Simulation summary

Compound; Space group; Case; Functional; Remark; Result; expt.
NiSi; #225; -; LDA; -; atomic volume 12.5 Å³ per atom; NiSi (Pnma): volume 12.09 Å³/atom (diffraction)
zinc-blende ZnSe; F-43m; -; MACE-MPA-0 (machine-learned potential); -; atomic volume 23.7 Å³ per atom; volume 22.55 Å³/atom (diffraction)
cuprite (Cu2O); -; under uniaxial strain of +0.75% in the [001] direction; MACE-MPA-0+D3(BJ) (machine-learned potential); -; "strain-induced change in total energy 0.070 meV/atom; σ_uniaxial (tensile > 0) 0.230 GPa"; -
Co3Ni2Si10; #12; under uniaxial strain of +1% in the [001] direction; PBEsol; -; "lattice parameter a 6.524 angstrom; cell length b 3.754 angstrom; unit cell dimension c 15.70 angstrom; density ρ 5.022 g/cc; nearest-neighbor distance averaged over all atoms 2.293 angstrom; minimum distance from Si to its nearest neighbors 2.272 angstrom"; -
Sn3ZnO4; -; isolated sheet; PBEsol; doubtful; E_vac − E_VBM 5.35 eV; -
Ge2Sb2Te5; #8; -; SevenNet-0 (machine-learned potential); -; atomic volume 32.6 Å³ per atom; -
alpha-LiBO2; -; -1.5% (001) biaxial strain, out-of-plane dimension fixed; PBEsol; -; me* 0.63 m₀; -
CsCl-type MgLu; -; -; PET-OMat-S (machine-learned potential); without LO-TO splitting; top zone-centre optical mode 215 1/cm; -
HfSiGe2O8; #2; -; PBE; -; me* 0.33 m₀; -
Ta2Nb3C5; #166; (0001) in-plane biaxial strain of +1%; LDA; -; density of electronic states g(E) within roughly 0.2 eV on either side of the Fermi level 0.382 states/eV per atom; -
As2Se3; -; isolated sheet; PBE; -; "lattice parameter a 3.774 angstrom; cell length b 9.717 angstrom; nearest-neighbor distance averaged over all atoms 2.518 angstrom; thickness d from the bottommost to the topmost atom 5.768 angstrom"; -
PbSnSbBi; #160; -; WC; -; "density of electronic states g(E) within roughly 0.2 eV on either side of the Fermi level 0.532 states/eV per atom; mean Fermi velocity ⟨vF⟩ 6.522 10⁵ m/s"; -
Ta2S5; #12; -; SevenNet-l3i5 (machine-learned potential); -; atomic volume 25.7 Å³ per atom; -
Zn2SSe; #156; -; rVV10; -; directionally averaged hole effective mass (harmonic mean) 0.342 m₀; -
B4N3As; Cm; -; GFN1-xTB (tight binding); -; atomic volume 7.7 Å³ per atom; -
Mg2CdZnO4; #123; under 3 GPa pressure; PET-MAD-S 1.6 (machine-learned potential); -; minimum optical phonon frequency ω_min at the Γ point (imaginary modes negative) 119.1 1/cm; -
Pb3Hf3Al2C2; #115; -; PET-OMat-S (machine-learned potential); -; enthalpy of formation 0.31 eV/atom; -
Co3Ag2Cu; #156; (0001) in-plane biaxial strain of -1.6%; EAM (force field); -; atomic volume 13.2 Å³ per atom; -
V2WTiO8; #6; -; PBEsol; -; "density of electronic states g(E) within roughly 0.4 eV on either side of the Fermi level 0.403 states/eV per atom; electron spin polarization in an energy window around EF 65.65 %; highest spin magnetic moment among all atomic sites 1.197 μB"; -
IrNiCu2; #99; -; SevenNet-l3i5 (machine-learned potential); -; atomic volume 12.5 Å³ per atom; -
AlNi; #166; (0001) in-plane biaxial strain of +4.5%; PBEsol; -; atomic volume 13.0 Å³ per atom; unstrained AlNi (Pm-3m): volume 11.96 Å³/atom (diffraction)
W3Mo2; #12; -; r2SCAN; -; "lattice parameter a 10.01 angstrom; cell length b 3.165 angstrom; unit cell dimension c 7.079 angstrom; density ρ 15.57 g/cc; nearest-neighbor distance averaged over all atoms 2.739 angstrom; lattice parameter β (conventional cell) 135.0 degrees"; -
TaNb5N6; #8; (001) in-plane biaxial strain of +3%; PBE; -; atomic volume 11.2 Å³ per atom; -
cubic spinel LiMn2O4; -; -; PBEsol; -; net spin moment 0.71 μ_B/atom; -